compound & symmetry & case & observed & theory & remark & result \\
\hline
Pb2LaNbO6 & Pmm2 & - & - & PBE & doubtful: it includes the strain energy of another functional's geometry & formation energy -2.18 eV/atom \\
monoclinic ordered Hf$_{0.5}$Zr$_{0.5}$STe & #6 & $\mathrm{As_{S}}$ (site 2 of 4), 25% As substitution & - & PBE+D3(BJ) & - & density of states within about 0.4 eV of the Fermi energy 0.304 states/eV per atom \\
orthorhombic TiSi & #65 & (010) facet, d$_{slab}$ = 6.3 Å & - & r2SCAN & - & density of states within about 0.2 eV of the Fermi energy 0.693 states/eV per atom \\
trigonal Cd$_{2}$HgSe$_{2}$S & #156 & - & - & PBE & - & formation energy -0.48 eV/atom \\
orthorhombic PdSn$_{4}$ & #68 & - & a = 6.442, b = 11.445, c = 6.389 Å (diffraction, on the paper's own axes) & PBE & - & lattice parameter along the a axis 6.535 Å; cell parameter along the b axis 11.64 Å; lattice parameter c 6.525 Å; volumetric mass density 7.776 g/cm^3; nearest-neighbor distance averaged over all atoms 2.824 Å; minimum interatomic distance 2.824 Å \\
NbSn2S6 & P-3m1 & - & - & PBE+D3(BJ) & - & formation energy -0.69 eV/atom \\
MoTe2 & P21/m & sheet, 2 layers & - & LDA & - & density of states within about 0.2 eV of the Fermi energy 0.325 states/eV per atom \\
cristobalite-like GeSe$_{2}$ & #122 & - & GeSe2 (amorphous, glass): optical gap = 2.24 eV (approximate) & PBE & - & theoretical band gap 1.39 eV \\
rhombohedral ordered Cs$_{0.5}$Rb$_{0.5}$F & #166 & (11$\bar{2}$0) facet, d$_{slab}$ = 8.4 Å & - & r2SCAN & - & ionization energy 5.51 eV \\
Sn2ZnO3 & P21/m & - & - & PBE+D3 & - & effective mass of electrons 0.34 m0 \\
tetragonal VFePd$_{3}$Ni$_{3}$ & #115 & - & - & PBEsol & - & total magnetic moment per atom 0.66 μ_B/atom \\
monoclinic CuCrO$_{2}$ & #12 & neutral $\mathrm{V_{Cu}}$, 32-atom cell, μ$_{i}$ = μ$_{i}$(pure element) & - & LAK & doubtful: it includes the strain energy of another functional's geometry & E$_{f}$ 1.39 eV \\
monoclinic Ru$_{2}$PtNi & #8 & (010) facet, d$_{slab}$ = 8.0 Å & - & r2SCAN & doubtful: it includes the strain energy of another functional's geometry & surface energy σ 2.66 J/m² \\
Ga$_{6}$Te$_{3}$Se$_{2}$S & - & two-dimensional crystal & - & LDA & - & formation energy -0.40 eV/atom \\
monoclinic W$_{2}$MoS$_{4}$Se$_{2}$ & #8 & two-dimensional crystal, 2 ML & - & PBE & doubtful & ionization energy 5.08 eV \\
L12 AlFe$_{3}$ & #221 & (111) facet, d$_{slab}$ = 8.3 Å & - & PBEsol & - & total magnetic moment per atom 1.64 μ_B/atom \\
Ga2AlPAs2 & Cm & - & - & PBEsol & - & effective mass of electrons 0.09 m0 \\
W2CSi & P63/mmc & neutral Si vacancy, 32-atom cell, from the pure elements & - & PBE & - & E$_{f}$ 0.84 eV \\
IrPdGe & P4/nmm & Al substituting for Ge, 1 in 8 & - & PBEsol & - & energy of substitution -0.41 eV \\
triclinic ordered InGa$_{0.5}$Al$_{0.5}$Se$_{0.5}$S$_{2.5}$ & #1 & - & - & PBE & - & V/N 21.0 Å³/atom \\
trigonal ordered Ge$_{0.75}$Si$_{0.25}$ & #156 & (11$\bar{2}$0) facet, d$_{slab}$ = 8.0 Å, hydrogen termination & - & PBE & - & γ (relative to bulk and molecular H$_{2}$) 0.286 J/m² \\
tetragonal BeZnO$_{2}$ & #122 & (110) facet, d$_{slab}$ = 9.0 Å & - & PBEsol & - & ionization energy 6.39 eV \\
orthorhombic MgZn$_{2}$SeTe$_{2}$ & #44 & (100) facet, d$_{slab}$ = 4.3 Å & - & PBE0@PBE & - & theoretical lowest direct bandgap 4.022 eV \\
1T-PtS$_{2}$ & - & two-dimensional crystal, layer count 1 & - & LDA & - & ionization energy 6.56 eV \\
CuAu-ordered GaP$_{0.5}$As$_{0.5}$ & #115 & $\mathrm{Ge_{Ga}}$, 6.25% Ge substitution & - & PBEsol & - & lattice parameter along the a axis 3.933 Å; lattice parameter c 5.565 Å; average distance from the impurity site to the 4 nearest atoms 2.444 Å; relative change in volume per atom 0.883 % \\
rhombohedral BaTiO3 & R3m & - & BaTiO3 (P4mm): band gap = 3.3 eV (n-type) & PBEsol0 & - & theoretical band gap 4.75 eV \\
Cd5Se4Te & I-4m2 & - & - & MACE-MPA-0 (machine-learned potential) & - & lowest zone-centre optic mode frequency (negative when imaginary) 30.98 cm^-1 \\
brucite-type H$_{2}$CdO$_{2}$ & - & two-dimensional crystal, 2 ML & - & rev-vdW-DF2 & - & conduction band minimum below the vacuum level 2.64 eV \\
tetragonal Bi$_{2}$Pd & #139 & neutral $\mathrm{V_{Bi}}$, Pd-rich case, periodic cell with 27 atoms & - & LDA & doubtful: it includes the strain energy of another functional's geometry & E$_{f}$ 0.65 eV \\
CdI2-type FeBr$_{2}$ & - & $\mathrm{Sb_{Fe}}$, 11.1% Sb substitution & - & rev-vdW-DF2 & - & density of states within about 0.4 eV of the Fermi energy 0.575 states/eV per atom; spin polarisation in the vicinity of the Fermi level -99.37 %; net spin magnetisation per cell 31 Bohr magnetons; maximum local spin moment 3.383 Bohr magnetons \\
rhombohedral ordered ZnIn$_{0.5}$Ga$_{1.5}$O$_{4}$ & #166 & neutral $\mathrm{V_{O}}$ (next to 3 Ga and 1 Zn), 28-atom cell, μ$_{i}$ = μ$_{i}$(pure element) & - & PBE & - & E$_{f}$ 4.80 eV \\
orthorhombic TiSn$_{3}$O$_{8}$ & #21 & neutral $\mathrm{F_{i}}$, 36-atom cell, μ$_{i}$ = μ$_{i}$(pure element) & - & SevenNet-0 (machine-learned potential) & - & E$_{f}$ -0.40 eV \\